Calculated properties

trigonal potassium hafnium nitride (K₃Hf₆N₈) (P-31m); r2SCAN; total magnetic moment per atom 0.00 μB/atom
tetragonal Hf-Co-Al compound Hf₁₂Co₁₅Al₃₂ (P4/mmm), neutral V_Co; r2SCAN; M_tot(with vacancy) − M_tot(pristine) 6.4 μ_B
tetragonal lithium aluminum antimonide (Li₃Al₃Sb₄) (P-42m), (110)-oriented surface; r²SCAN+rVV10 (remark: may be polar); γ_surf 0.67 J/m2
rhombohedral magnesium cobalt oxide (Mg₆CoO₇) (R-3); r2SCAN; direction-averaged CLTE at 300 K (full QHA with r2SCAN) 11.2 ppm/K; degree of cancellation of the positive thermal expansivity contribution by negative-γ phonon modes at T = 300 K (r2SCAN meta-GGA) 0.00 %
rhombohedral nickel titanium oxide (Ni₇Ti₉O₂₄) (R3), face: (0 0 1); the study of a magnetic slab (r²SCAN); m_surf − m_bulk for the most magnetic element -0.29 μ_B
KLaMg3TiSb2TeO15 (P-3); r2SCAN; density ρ 4.92 g cm⁻³; energy above the convex hull of competing phases 30 meV per atom; cohesive energy 5.07 eV/atom
orthorhombic As₂BeGa₂Te₂Zn (P222₁); r2SCAN; V/N 24.1 Å3/atom
tetragonal magnesium germanium diphosphide (I-42d); HSE06; computed direct gap E_g^dir 2.11 eV; computed E_g (with SOC) 2.10 eV; density ρ 2.99 g cm⁻³; energy above the convex hull of competing phases 3 meV per atom; vs lab value: MgGeP2 (sphalerite, F-43m): band gap 2.0 eV, density 2.92 g/cm³ (298 K, X-ray)
Ca3SiO (Pnma); HSE06; computed direct gap E_g^dir 0.61 eV; vs lab value: band gap 0.87 eV (powder, diffuse reflectance)
monoclinic indium gallium oxide (In₇Ga₅O₁₈) (Cm); HSE06; computed direct gap E_g^dir 3.22 eV; computed E_g (with SOC) 3.20 eV
trigonal aluminum oxide (Al₉O) (P3m1); r²SCAN+rVV10; shear modulus μ 49 GPa; Young's modulus E 126 GPa
CsSnI3 (P4/mbm); r²SCAN+rVV10; bulk modulus B 19 GPa
triclinic calcium tin oxide (CaSn₃O₇) (P-1); HSEsol; ΔE_f -1.97 eV/atom
monoclinic cadmium beryllium oxide (Cd₅Be₂O₇) (C2); r2SCAN; ΔE_f -1.62 eV/atom
Sr3O2Te (Immm), (011) surface; r2SCAN (remark: on (011), next to O and Sr); r2SCAN activation energy for H₂ dissociation from the gas phase 0.04 eV; energy barrier for H₂ dissociation from the molecularly adsorbed state (r²SCAN) 0.14 eV; r2SCAN transition-state energy for H₂ dissociation 0.04 eV; E_ads(dissociated H₂, adjacent fragments, r2SCAN) -0.57 eV
rhombohedral titanium niobium molybdenum nitride (TiNbMoN₃) (R3); r2SCAN; shear modulus μ 245 GPa; Young's modulus E 591 GPa